vdW-DF2 run on tetragonal Na3SbS4 (P-421c) finished: volume = 25.0 Å³ per atom; vs experiment: volume 23.39 Å³/atom (diffraction)
r2SCAN+D3 run on CaCl2-type CaBr₂ finished: volume = 32.2 Å³ per atom; vs experiment: volume 32.74 Å³/atom (diffraction)
PBE run on SbSBr (No. 62) finished: volume = 31.0 Å³ per atom; vs experiment: volume 26.18 Å³/atom (diffraction)
HSE06+D3 run on gamma′-Fe₄N finished: volume = 10.8 Å³ per atom; vs experiment: Fe4N (P-43m): volume 10.89 Å³/atom (diffraction)
vdW-DF-cx run on orthorhombic YFeO3 (Pnma) finished: volume = 11.1 Å³ per atom; vs experiment: volume 11.19 Å³/atom (diffraction)
revPBE+D3 run on K₂B₄O₇ (No. 2) finished: volume = 12.2 Å³ per atom; vs experiment: volume 11.92 Å³/atom (diffraction)
LDA run on Ca₂CuO₃ (No. 71) finished: volume = 11.7 Å³ per atom; vs experiment: volume 12.56 Å³/atom (diffraction)
r2SCANh run on wolframite-type FeWO₄ finished: volume = 11.1 Å³ per atom; vs experiment: volume 11.13 Å³/atom (diffraction)
r2SCANh run on pyrochlore Y₂Ti₂O₇ (No. 227) finished: volume = 11.6 Å³ per atom; vs experiment: volume 11.70 Å³/atom (293 K, diffraction)
HSE06+D3 run on MgTe₂O₅ (No. 60) finished: volume = 14.0 Å³ per atom; vs experiment: volume 14.44 Å³/atom (295 K, diffraction)
r²SCAN run on Cs₂HgCl₄ (No. 62) finished: volume = 36.7 Å³ per atom; vs experiment: volume 35.76 Å³/atom (295 K, diffraction)
r²SCAN run on MgBr₂ (No. 164) finished: volume = 27.8 Å³ per atom